{"formula": "B-type La2O3", "sg": "C2/m", "measured": "La2O3 (C-form, Ia-3): optical gap = 5.6 eV (film, onset of strong absorption, UV absorption edge)", "xc": "HSE06@PBE", "calculated minimum direct band gap [eV]": 5.613}
{"formula": "Ga2AlBP4", "sg": "Pmm2", "xc": "rVV10", "V/N [Å³/atom]": 23}
{"formula": "C3Ge5Si2", "sg": "R3m", "xc": "PET-OMat-S (machine-learned potential)", "V/N [Å³/atom]": 15}
{"formula": "rock-salt hafnium(III) nitride", "sg": "Fm-3m", "measured": "volume = 11.53 Å³/atom (diffraction)", "xc": "rSCAN", "V/N [Å³/atom]": 12}
{"formula": "ordered W0.75Mo0.25Se2", "sg": "P-6m2", "xc": "PBE0@PBE", "calculated band gap Eg [eV]": 2.0}
{"formula": "AsBr6Cs2Cu", "sg": "Fm-3m", "xc": "PW91", "calculated band gap Eg [eV]": 0.2}
{"formula": "In3N7Sc4", "sg": "C2/m", "xc": "r2SCAN+D3(BJ)", "conduction-band effective mass [m0]": 0.54}
{"formula": "Bi8Te9", "sg": "R-3m", "measured": "formation enthalpy = -286.9 kJ/mol (powder, 298 K, EMF of concentration cells)", "xc": "r2SCAN+rVV10", "remark": "doubtful: it includes the strain energy of another functional's geometry", "E_f [eV/atom]": -0.2}